Calculated properties

| Crystal | Symmetry | Case | Method | Remark | Result | experiment |
|---|---|---|---|---|---|---|
| tetragonal Co2Ag3Al3 intermetallic | P4/mmm, No. 123 | external pressure of 10 GPa | MACE-MPA-0 (machine-learned potential) | - | V/N 14 A^3/atom | - |
| HfRh5 | Cmmm | - | DFT-r2SCAN | - | V/N 15 A^3/atom | - |
| trigonal TiTaNb intermetallic | P3m1, No. 156 | - | DFT (LDA) | - | D(E) averaged from about 0.2 eV below to about 0.2 eV above E_F 1.499 states/eV per atom; average band velocity magnitude at E_F 2.832 10⁵ m/s | - |
| hexagonal indium hafnium carbide (In2HfC) | P6_3/mmc, No. 194 | - | DFT (LDA) | - | E_form 0.7 eV per atom | - |
| monoclinic sodium iridium sulfide (Na4IrS4) | C2/m, No. 12 | - | DFT-r2SCAN | not the ground state | E_form -0.8 eV per atom | - |
| tetragonal Ti6Fe2Co3Ir intermetallic | I4mm, No. 107 | under biaxial strain of -4.5% in the (110) plane, other dimensions fixed | DFT-r2SCAN | - | net magnetic moment μ 0.3 μB per atom | - |
| zinc silicate-V | Imma, No. 74 | under biaxial strain of -3.6% in the (100) plane, other dimensions fixed | PET-MAD-S 1.6 (machine-learned potential) | - | strain energy per atom 35.94 meV per atom; average in-plane stress (tensile positive) -17.69 GPa | - |
| tetragonal vanadium tantalum germanide (VTaGe) | I4/mmm, No. 139 | - | DFT-PBEsol | - | D(E) averaged from about 0.2 eV below to about 0.2 eV above E_F 0.844 states/eV per atom | - |
| Nb3WFe2 | P4/mmm | - | TM | - | D(E) averaged from about 0.2 eV below to about 0.2 eV above E_F 0.872 states/eV per atom; spin polarization near the Fermi level 27.77 %; maximum local spin moment 1.242 μB | - |
| scheelite scandium vanadate | - | - | DFT-HSE06 | - | calculated VBM–CBM gap 4.1 eV | ScVO4 (I41/amd): optical gap 3.49 eV (77 K, lowest band of the luminescence excitation spectrum) |
| triclinic CsH5P2O8 | P-1, No. 2 | - | DFT-r2SCAN | - | V/N 12 A^3/atom | volume 12.22 Å³/atom (diffraction) |
| tetragonal Nb2Co2SiGe | P-4m2, No. 115 | uniaxial strain ∥ [001]: -2.4% | DFT-HSE06 | - | calculated E_g^dir 1.818 eV; direction-averaged hole mass m_h (harmonic mean) 0.591 m_0; strain energy per atom 8.523 meV per atom; tension-positive uniaxial stress -7.864 GPa | - |
| orthorhombic C2H2N2S2 | Pbca, No. 61 | external pressure of 4.5 GPa | HISS | doubtful: the cells may differ in a second way, such as a distortion that only some of them made, so their differences needn't come from the stated change | calculated E_g^dir 4.061 eV | - |
| tetragonal ZrFeZn5 intermetallic | P4/mmm, No. 123 | - | TM | - | calculated VBM–CBM gap 0.0 eV | - |
| monoclinic C6Br6 | P2_1/c, No. 14 | - | GW (G0W0 from r2SCAN) | - | calculated E_g^dir 4.909 eV | - |
| monoclinic W2HfS5Te | Cm, No. 8 | - | rev-vdW-DF2 | doubtful: the gap is so narrow that the bands may be inverted | electron effective mass m* 1.40 m_0 | - |
| monoclinic C20H14N2S6 | P2_1/c, No. 14 | external pressure of 1.5 GPa | HSE06+D3(BJ) | - | calculated E_g^dir 1.473 eV | - |
| tetragonal Ti2RuNiBi2 intermetallic | I-42d, No. 122 | under biaxial strain of +1.6% in the (001) plane | PET-MAD-S 1.6 (machine-learned potential) | - | strain energy per atom 6.180 meV per atom; average in-plane stress (tensile positive) 3.171 GPa | - |
| triclinic Sn4SiCGe4 | P1, No. 1 | under biaxial strain of -0.5% in the (001) plane | DFT-HSE06 | - | calculated VBM–CBM gap 0.5 eV | - |
| orthorhombic magnesium cadmium tin oxide (MgCd2SnO4) | Imm2, No. 44 | external pressure of 5 GPa | DFT-HSE06 | - | calculated VBM–CBM gap 0.0 eV | - |
| cubic Mg6NAsBi2 | Fm-3m, No. 225 | - | DFT-r2SCAN | - | electron effective mass m* 0.05 m_0 | - |
| rhombohedral W2Pt5Ge3Si5 | R3m, No. 160 | - | DFT-PBEsol | - | E_form -0.1 eV per atom | - |
| trigonal cadmium mercury zinc oxide (CdHgZn4O6) | P3m1, No. 156 | - | HLE16 | - | electron effective mass m* 0.34 m_0 | - |
| rhombohedral Pd2CuSn4 intermetallic | R-3m, No. 166 | under biaxial strain of +2% in the (11-20) plane | WC | - | D(E) averaged from about 0.2 eV below to about 0.2 eV above E_F 0.390 states/eV per atom; strain energy per atom 5.384 meV per atom; average in-plane stress (tensile positive) 1.913 GPa | - |
| Zr2Ti2S7Se | Cm | - | MACE-MPA-0 (machine-learned potential) | - | G_Hill 25.28 GPa; isotropic Young's modulus in the Voigt–Reuss–Hill (VRH) scheme 63.70 GPa; Poisson's ratio ν_H in the Hill approximation 0.260; polycrystalline P-wave velocity 4.663 km/s; polycrystalline shear wave velocity 2.656 km/s; Θ_D (elastic) 311.5 K | - |
| triclinic SrAsP2 | P-1, No. 2 | - | DFT-PBEsol | - | Θ_D (elastic) 301.2 K | - |
| K2NiF4-type Sr2FeO4 | - | AFM ↑↓↑↓ | DFT (LDA) | doubtful | energy difference E − E(ferromagnetic start) 298.0 meV per Fe atom | - |
| W2TaS4Te2 | P3m1 | - | rev-vdW-DF2 | - | V/N 21 A^3/atom | - |
| tetragonal hafnium nitride (Hf5N4) | I4/m, No. 87 | under biaxial strain of -3.6% in the (110) plane | DFT-r2SCAN | doubtful: the k-mesh, or the interpolation on it, may be too coarse | D(E) averaged from about 0.2 eV below to about 0.2 eV above E_F 0.404 states/eV per atom | - |
| cubic MnFe7 intermetallic | Fm-3m, No. 225 | - | SevenNet-l3i5 (machine-learned potential) | - | lowest zone-centre optic mode frequency (negative when imaginary) -118.4 1/cm | - |
| TiNbO4 | C2/m | - | SevenNet-0 (machine-learned potential) | - | bulk modulus K 155 GPa | - |
| wurtzite zinc telluride | - | under biaxial strain of -3% in the (11-20) plane | PBEsol+D3 | - | electron effective mass m* 0.18 m_0 | unstrained ZnTe (F-43m): electron mass 0.12 m_e (average weighted mass) |